AlBN2 [P-4m2] by DFT-LDA (remark: doubtful) => hole effective mass m$_h$* harmonically averaged over directions 0.721 m0
AlBAs$_2$ [R3m] by PET-MAD-S 1.6 (machine-learned potential) => V/N 18.2 Å^3/atom
GeSiC2 [R3m] by SCAN => hole effective mass m$_h$* harmonically averaged over directions 0.376 m0
GaBPSb [P3m1], under uniaxial strain of -3% in the [0001] direction by PBEsol on HSE06 bands+SOC => μ$_n$ (directional avg., T = 300 K) 267.3 cm² V⁻¹ s⁻¹, electron mobility parallel to the applied stress at 300 K 84.00 cm² V⁻¹ s⁻¹, μ$_n$ (⊥ stress, avg., 300 K) 358.9 cm² V⁻¹ s⁻¹, one-third of the trace of the hole mobility tensor at 300 K 1924 cm² V⁻¹ s⁻¹, longitudinal hole mobility μ$_h$ (along the stress, T = 300 K) 893.7 cm² V⁻¹ s⁻¹, average μ$_h$ normal to the stress axis at 300 K 2440 cm² V⁻¹ s⁻¹
zinc-blende AlP [F$\bar{4}$3m], 3 GPa by r²SCAN+D3(BJ) => calculated band gap 1.87 eV; vs measured: AlP (F-43m) at ambient pressure: band gap 2.5 eV (0 K)
γ-MoC by GGA-PBEsol => ρ(300 K) 7.6 μΩ·cm; vs measured: MoC (hexagonal): resistivity 50 μΩ cm
BN [Fmm2] by GFN1-xTB (tight binding) => V/N 9.3 Å^3/atom; vs measured: BN (F-43m): volume 5.91 Å³/atom (diffraction)
WRuSi [F$\bar{4}$3m] by GGA-PBEsol => enthalpy of formation -0.17 eV per atom
WGeTi [I4mm] by GGA-PBEsol => N(E) within ~0.2 eV of E$_F$ 0.470 states/eV per atom, Fermi velocity averaged over the Fermi surface 3.447 10⁵ m/s, shear modulus (VRH average) 103.6 GPa, Young's modulus (Voigt–Reuss–Hill average) 264.6 GPa, C$_{11}$ 310.1 GPa, C$_{12}$ 146.7 GPa
Nb, 12 GPa by GFN1-xTB (tight binding) => V/N 17.5 Å^3/atom; vs measured: Nb (Im-3m) at ambient pressure: volume 18.56 Å³/atom (diffraction)
SrMg$_2$Bi$_2$ [P$\bar{3}$m1] by GGA-PBEsol => V/N 31.4 Å^3/atom
GaSb, under biaxial strain of -2.4% in the (001) plane by GGA-PBEsol => bulk modulus B$_0$ 59 GPa; vs measured: unstrained GaSb (F-43m): bulk modulus 57 GPa
RuNi [R-3m] by GGA-PBEsol => lattice parameter a 2.587 Å, lattice parameter c 12.45 Å, crystal density 11.03 g/cc, mean distance to the closest neighbouring atom 2.557 Å
AlPb$_3$ [Pm$\bar{3}$m] by GGA-PBEsol (remark: doubtful) => N(E) within ~0.4 eV of E$_F$ 0.569 states/eV per atom, shear modulus (VRH average) 9.05 GPa, Young's modulus (Voigt–Reuss–Hill average) 25.53 GPa, Poisson's ratio (Voigt–Reuss–Hill average) 0.411, polycrystalline longitudinal sound velocity 2.474 km/s, isotropic aggregate V$_S$ 0.963 km/s
AlBNSb [R3m], lattice parameters set to AlBNAs values by GGA-PBEsol => N(E) within ~0.2 eV of E$_F$ 0.146 states/eV per atom, Fermi velocity averaged over the Fermi surface 6.723 10⁵ m/s
Cu, under biaxial strain of +1.5% in the (001) plane by RPBE => V/N 12.5 Å^3/atom; vs measured: unstrained Cu (Fm-3m): volume 11.81 Å³/atom (diffraction)
wurtzite AlAs [P63mc] by PBEsol on HSE06 bands+SOC => μ$_n$ (directional avg., T = 300 K) 211.0 cm² V⁻¹ s⁻¹, ab-plane electron mobility μ$_e$ at T = 300 K 182.5 cm² V⁻¹ s⁻¹, μ$_e$ along c at 300 K 267.9 cm² V⁻¹ s⁻¹, one-third of the trace of the hole mobility tensor at 300 K 237.7 cm² V⁻¹ s⁻¹, hole mobility perpendicular to the c axis at 300 K 293.0 cm² V⁻¹ s⁻¹, hole mobility parallel to c at T = 300 K 127.1 cm² V⁻¹ s⁻¹; vs measured: AlAs (F-43m): electron mobility 294 cm²/(V s) (295 K, Hall mobility), hole mobility 105 cm²/(V s) (300 K); AlAs (cubic, F-43m): electron mobility 180 cm²/(V s) (300 K); AlAs (zincblende, F-43m): electron mobility 294 cm²/(V s), hole mobility 200 cm²/(V s) (298 K), hole mobility 100 cm²/(V s)
Li3Sb [Fm-3m] by DFT-LDA => hole effective mass m$_h$* harmonically averaged over directions 0.274 m0, shear modulus (VRH average) 29.70 GPa, Young's modulus (Voigt–Reuss–Hill average) 70.20 GPa, C$_{11}$ 52.88 GPa, C$_{12}$ 28.71 GPa
hcp Zn [P6$_3$/mmc] by GGA-PBEsol => ρ(300 K) 5.2 μΩ·cm; vs measured: resistivity 5.92 μΩ cm (hcp, 293 K)
HfNb$_2$N$_3$ [I4/mmm] by GGA-PBEsol => calculated band gap 0.00 eV
NiRhAl$_2$ [P4/mmm] by BLYP => N(E) within ~0.2 eV of E$_F$ 0.450 states/eV per atom, Fermi velocity averaged over the Fermi surface 4.653 10⁵ m/s, isotropically averaged Drude plasma energy 5.139 eV, basal-plane Drude plasma energy ħω_p 5.142 eV, ħω_p,c 5.134 eV, ρ × λ (directional average) 11.16 10⁻¹⁶ Ω m²
InAl$_2$P$_2$As [I$\bar{4}$m2], lattice parameters set to InAl$_2$P$_2$Sb values by GGA-PBEsol => mean distance to the closest neighbouring atom 2.492 Å, mean bond length between the As site and its 4 nearest neighbours 2.526 Å
rock-salt TiC by SevenNet-0 (machine-learned potential) => V/N 10.2 Å^3/atom; vs measured: volume 10.13 Å³/atom (diffraction)
AlRhCu$_6$ [P$\bar{6}$m2] by GGA-PBE => V/N 12.6 Å^3/atom